DFT results

Calculations on Ba2CaCuNi2F14 [Cc] with DFT-HSE06 yield a calculated band gap of 1.24 eV.
Calculations on CaIrGaSn [C2/m] with DFT-HSE06 yield a calculated band gap of 0.00 eV.
With DFT-HSE06, we obtain for Au$_2$Se [P4/nmm] a calculated band gap of 0.33 eV.
Calculations on BaPuTi2O6 [Pmmm] with DFT-HSE06 yield a calculated band gap of 0.00 eV.
With DFT-HSE06, we obtain for AlGeO3 [P-31m] a calculated band gap of 5.04 eV.
With DFT-HSE06, we obtain for C$_4$H$_{12}$BKO$_{12}$Sr [P1] a calculated band gap of 6.18 eV.
Calculations on CsCr(SO$_4$)$_2$ [P-3] with DFT-HSE06 yield a calculated band gap of 4.97 eV.
With DFT-HSE06, we obtain for Li2Mn3GeO8 [C2/m] a calculated band gap of 2.13 eV.
With DFT-HSE06, we obtain for CoGaAsO [P4/nmm] a calculated band gap of 0.00 eV.
With DFT-HSE06, we obtain for Na$_3$NiIn$_2$O$_6$ [C2/m] a calculated band gap of 2.11 eV.
Calculations on C$_{26}$H$_{32}$Cl$_4$N$_4$O$_2$Pt [P-1] with r2SCAN+rVV10 yield a calculated band gap of 1.83 eV.
Calculations on Nb2Te2Se [C2/m] with DFT-HSE06 yield a calculated band gap of 0.00 eV.
Calculations on Y$_3$Pt$_{12}$Zn [P4/mmm] with DFT-r2SCAN yield a calculated band gap of 0.00 eV.
Calculations on Pt$_5$CdP [P4/mmm] with DFT-r2SCAN yield a calculated band gap of 0.00 eV.
Calculations on Am$_6$VO$_{12}$ [R-3] with DFT-HSE06 yield a calculated band gap of 0.00 eV.
With DFT-HSE06, we obtain for Rb$_2$CuAuF$_6$ [I4/mmm] a calculated band gap of 2.51 eV.
With DFT-r2SCAN, we obtain for Zr$_2$Cr$_4$Fe$_3$C$_3$ [C2/c] a calculated band gap of 0.00 eV.
With DFT-HSE06, we obtain for α-Zr$_2$N$_2$S a calculated band gap of 1.42 eV. In the lab, Zr2N2S (P63/mmc) shows an optical gap of 2.9 eV (film, nanostructure, 99 nm, ellipsometry).
With DFT-r2SCAN, we obtain for MoPt12Cu3 [P4/mmm] a calculated band gap of 0.00 eV.
Calculations on A15 V$_3$Ge [Pm-3n] with DFT-r2SCAN yield a calculated band gap of 0.00 eV. Measurements on V3Ge (Pm-3n) find a band gap of 0 eV (a metal, no gap).
Calculations on CsFe(CN)3 [Fm-3m] with DFT-r2SCAN yield a calculated band gap of 2.81 eV.
Calculations on YSnF$_7$ [P2$_1$/c] with DFT-HSE06 yield a calculated band gap of 7.67 eV.
With DFT-HSE06, we obtain for ZnGaCr4S8 [F-43m] a calculated band gap of 0.00 eV.
Calculations on C$_{16}$H$_{16}$N$_2$O$_2$ [P-1] with r2SCAN+rVV10 yield a calculated band gap of 2.35 eV.